At the BEEF-vdW level, periclase (magnesium oxide) shows a lattice parameter a of 4.275 Å. When it is measured, a = 4.211 Å (powder, 294 K, Debye-Scherrer X-ray diffraction).

At the r2SCAN meta-GGA level, orthopyroxene manganese metagermanate shows a lattice parameter a of 5.473 Å, a cell parameter along the b axis of 19.322 Å and a unit cell dimension c of 9.256 Å. Experiment gives it a = 5.437, b = 19.245, c = 9.228 Å (diffraction, on the paper's own axes).

At the r2SCAN+D4 level, defect chalcopyrite cadmium thiogallate [I-4, No. 82] shows a lattice parameter a of 5.562 Å and a unit cell dimension c of 10.150 Å. As measured, it has a = 5.577, c = 10.08 Å (defect chalcopyrite, 298 K).

At the BLYP level, cubic Laves phase YRh2 shows a lattice parameter a of 7.660 Å. In the lab, it shows a = 7.488 Å (C15 Cu2Mg type).

At the vdW-DF-cx level, Ga2SnGeS6 [Fdd2, No. 43] shows a lattice parameter a of 7.177 Å, a cell parameter along the b axis of 44.745 Å and a unit cell dimension c of 11.628 Å. In experiments on it, a = 7.229, b = 45.366, c = 11.607 Å (298 K, diffraction, on the paper's own axes).

According to r2SCAN+rVV10, Ba4B11O20F [Cmc21] has a lattice parameter a of 18.760 Å, a cell parameter along the b axis of 10.650 Å and a unit cell dimension c of 8.590 Å. As measured, Ba4B11O20F (Cmc21) has a = 18.811, b = 10.715, c = 8.603 Å (296 K, diffraction, on the paper's own axes).

At the HSE06 hybrid DFT level, Cr3Si-type V3Ge shows a lattice parameter a of 4.748 Å. Experiment gives it a = 4.769 Å (beta-W type (A15), X-ray diffraction).

At the vdW-DF-cx level, Zn3In2S6 [P3m1, No. 156] shows a lattice parameter a of 3.856 Å and a unit cell dimension c of 18.194 Å. As measured, it has a = 3.87, c = 18.9 Å (diffraction).

At the r2SCAN meta-GGA level, tephroite (manganese orthosilicate) shows a lattice parameter a of 10.530 Å, a cell parameter along the b axis of 6.249 Å and a unit cell dimension c of 4.891 Å. In the lab, Mn2SiO4 (Pnma) shows a = 10.6, b = 6.258, c = 4.903 Å (diffraction, on the paper's own axes).

At the optB86b-vdW level, orthorhombic barium orthosilicate shows a lattice parameter a of 7.505 Å, a cell parameter along the b axis of 5.781 Å and a unit cell dimension c of 10.224 Å. Experiment gives it a = 7.507, b = 5.811, c = 10.22 Å (powder XRD, on the paper's own axes).

At the DFT-LDA level, monazite cerium phosphate shows a lattice parameter a of 6.367 Å, a cell parameter along the b axis of 6.916 Å, a unit cell dimension c of 8.100 Å and an angle between the a and c axes of 126.61 °. Experiment gives it b = 7.025 Å (powder X-ray diffraction, on the paper's own axes).

According to r2SCAN0, B20 osmium monosilicide has a lattice parameter a of 4.720 Å. In the lab, it shows a = 4.729 Å (cubic).

At the BLYP level, 312 MAX phase Ti3GeC2 shows a lattice parameter a of 3.140 Å and a unit cell dimension c of 18.069 Å. As measured, Ti3GeC2 (P63/mmc) has a = 3.084, c = 17.8 Å (powder, energy-dispersive XRD).

According to B3LYP, CsCl-type RhGa has a lattice parameter a of 3.048 Å. In the lab, it shows a = 3.006 Å (B2).

According to HSE06 hybrid DFT, baghdadite (Ca3ZrSi2O9) has a lattice parameter a of 7.377 Å, a cell parameter along the b axis of 10.204 Å, a unit cell dimension c of 10.437 Å and an angle between the a and c axes of 91.17 °.

According to OFR2, antifluorite sodium telluride has a lattice parameter a of 7.187 Å. As measured, it has a = 7.294 Å (C1).

According to r2SCAN+D3, Li2Pt3B [P4332, No. 212] has a lattice parameter a of 6.750 Å. As measured, it has a = 6.755 Å.

According to BEEF-vdW, pyrite-type OsS2 [Pa-3] has a lattice parameter a of 5.684 Å. Experimentally, it has a = 5.619 Å (pyrite).

According to revPBE+D3, FeAl2O4 [Fd-3m] (remark: D3 may have made this false) has a lattice parameter a of 8.149 Å. Experimentally, it has a = 8.12 Å (H1_1 (spinel type), diffraction).

At the AM05 level, thiospinel zinc thiochromite shows a lattice parameter a of 9.861 Å. Experiment gives ZnCr2S4 (Fd-3m) a = 9.997 Å (kalininite, spinel, natural mineral with minor Cu, V and Sb).

According to LAK, MoSi2-type Hf2Cu [I4/mmm, No. 139] has a lattice parameter a of 3.206 Å and a unit cell dimension c of 11.353 Å. In experiments on Hf2Cu (I4/mmm), a = 3.164, c = 11.153 Å (C11b).

At the BEEF-vdW level, L21 Ru2MnGa shows a lattice parameter a of 6.014 Å. Experiment gives it a = 5.992 Å (L21, 298 K).

At the revTPSS level, SrB4O7 [Pmn21] shows a lattice parameter a of 10.740 Å, a cell parameter along the b axis of 4.439 Å and a unit cell dimension c of 4.247 Å. Experiment gives it a = 10.706, b = 4.431, c = 4.237 Å (diffraction, on the paper's own axes).

At the MS2 level, hexagonal titanium diboride shows a lattice parameter a of 3.011 Å and a unit cell dimension c of 3.234 Å. When it is measured, a = 3.03, c = 3.21 Å (AlB2 type).